Crystal	Symmetry	Case	Theory	Remark	Result	expt.
KMoS2	P-1, #2	-	DFT-PBEsol	doubtful	hole effective mass (harmonic mean over directions) 2.244 m₀	-
Ge2Si2W3Zr	Pmm2, #25	in the ZrTi3Si2Ge2 lattice	DFT-PBEsol	-	electronic DOS in a window of about ±0.2 eV centered on the Fermi energy 0.709 states/eV per atom	-
N3Sc2Y	P-3m1, #164	uniaxially strained by +2% along [0001], zero transverse strain	WC	-	calculated energy band gap 0.00 eV	-
ordered K0.5Li0.5TaO3	R3, #146	-	DFT-PBEsol	-	VRH shear modulus G 26.56 GPa; polycrystalline Young's modulus (Hill) 68.57 GPa; elastic constant C11 187.9 GPa; elastic constant C12 91.15 GPa; elastic constant C13 15.81 GPa	-
CoCu	P-6m2, #187	-	WC	-	electronic DOS in a window of about ±0.2 eV centered on the Fermi energy 0.910 states/eV per atom; mean Fermi velocity ⟨vF⟩ 3.484 10⁵ m/s; spin polarization ratio near the Fermi energy -64.06 %; largest on-site spin moment 1.637 Bohr magnetons	-
wurtzite gallium(III) nitride	-	ε_[1-100] = -1%, uniaxial	DFT-PBEsol	-	cell volume per atom 11.3 Å^3/atom	unstrained GaN (P63mc): volume = 11.52 Å³/atom (diffraction)
MgS6Zn5	Cm, #8	under 4 GPa	PBE0@PBE	-	calculated minimum vertical band gap 4.326 eV	-
germanium difluoride	Pnma, #62	-	DFT-PBE	doubtful	cell volume per atom 17.6 Å^3/atom	GeF2 (P212121): volume = 16.73 Å³/atom (diffraction)
manganese diselenide	Pa-3, #205	-	DFT-r2SCAN	doubtful	ΔEf -0.61 eV/atom	-
Al2FeRh	Fm-3m, #225	-	PET-OMat-S (machine-learned potential)	-	VRH shear modulus G 102.8 GPa; polycrystalline Young's modulus (Hill) 260.9 GPa; elastic constant C11 314.1 GPa; elastic constant C12 124.8 GPa; elastic constant C44 108.7 GPa; VRH Poisson's ratio 0.269	-
aluminium vanadate	P63mc, #186	in the AlPO4 lattice	DFT-r2SCAN	-	calculated energy band gap 4.32 eV	-
PtS2Se2Sn	Pm, #6	under 2 GPa	PBE+D3(BJ)	without LO-TO splitting	ω_max(Γ) 315 cm^-1	-
La2LuTaO7	Cmmm	-	PW91	-	calculated energy band gap 3.02 eV	-
TaNb3O8	Cmmm	+1% uniaxial strain along [001]	DFT-r2SCAN	-	calculated energy band gap 0.00 eV	-
C3Ge3Hf2Si4	P3m1, #156	-	DFT-PBEsol	-	calculated energy band gap 0.00 eV	-
low clinoenstatite magnesium metasilicate	-	uniaxially strained by +3.6% along [100], zero transverse strain	PET-OMat-S (machine-learned potential)	-	E(ε) − E(0) 9.334 meV atom⁻¹; tension-positive uniaxial stress 7.535 GPa	-
ordered SnMoS3.5Se0.5	P3m1, #156	-	DFT (LDA)	-	cell volume per atom 19.1 Å^3/atom	-
gallium antimonide-I	-	-	DFT-PBE	-	volumetric mass density 5.322 g/cm^3; mean nearest-neighbour (NN) spacing 2.687 angstrom; cell length a 6.206 angstrom; mean bond length between the Sb site and its 4 nearest neighbours 2.687 angstrom	density = 5.61 g/cm³ (cubic), a = 6.095 Å (298 K)
Au3Cu3Sn2	Amm2, #38	ε_[010] = -4.5%, uniaxial	DFT-r2SCAN	-	cell volume per atom 16.9 Å^3/atom	-
LiGa	Fd-3m	-	SevenNet-l3i5 (machine-learned potential)	-	ΔEf -0.32 eV/atom	formation enthalpy = -69 kJ/mol (by direct reaction calorimetry)
Sc2AlN3	C2/m	-4.5% uniaxial strain along [100]	DFT-PBEsol	-	cell length a 15.24 angstrom; cell length b 3.091 angstrom; unit-cell parameter c 5.401 angstrom; volumetric mass density 4.370 g/cm^3; mean nearest-neighbour (NN) spacing 2.107 angstrom; minimum distance from N to its nearest neighbors 2.057 angstrom	-
hexagonal GeMnNi	-	(0001) in-plane biaxial strain of -1%	DFT (LDA)	-	electronic DOS in a window of about ±0.2 eV centered on the Fermi energy 0.682 states/eV per atom; spin polarization ratio near the Fermi energy -12.54 %; largest on-site spin moment 2.484 Bohr magnetons	-
C5Ta6	C2/m, #12	-	SCAN	-	electronic DOS in a window of about ±0.4 eV centered on the Fermi energy 0.307 states/eV per atom	-
ordered In0.75Ga0.25Se0.75S0.25	-	freestanding sheet, biaxial strain ε∥ = +2.4%	DFT-r2SCAN	-	E_vac − E_VBM 6.15 eV	-
Y3CF5	P-62m	at 2 GPa	DFT-PBEsol	-	electron band mass 0.50 m₀	-
N3Nb2V	P-6m2, #187	(0001) in-plane biaxial strain of +3.6%	CHGNet 0.3.0 (machine-learned potential)	-	E(ε) − E(0) 27.09 meV atom⁻¹; average of the two in-plane principal stresses (tension taken as positive) 12.28 GPa	-
CaCuOSe	Cmcm, #63	-	WC	-	cell volume per atom 16.0 Å^3/atom	-
ZrMoSiGe	Pmmm	-	DFT-PBE	doubtful: it includes the strain energy of another functional's geometry	ΔEf -0.23 eV/atom	-
CoPt	P63/mmc, #194	opposite spins on successive (10-10) layers	DFT-PBEsol	-	volumetric mass density 16.16 g/cm^3; mean nearest-neighbour (NN) spacing 2.585 angstrom	CoPt (phase not stated): density = 15.7 g/cm³ (X-ray density)
TiSnSSe3	-	sheet, +3% uniaxial strain along a shortest lattice vector	DFT-PBEsol	-	WF 5.81 eV	-
AlIn2Sb3	I-4m2, #119	(001) in-plane biaxial strain of +1%	PET-OMat-S (machine-learned potential)	without LO-TO splitting	ω_max(Γ) 287 cm^-1	-
Cl6TeTl2	Fm-3m, #225	ε_[001] = +2%, uniaxial	PBE0@PBE	-	calculated minimum vertical band gap 4.015 eV	-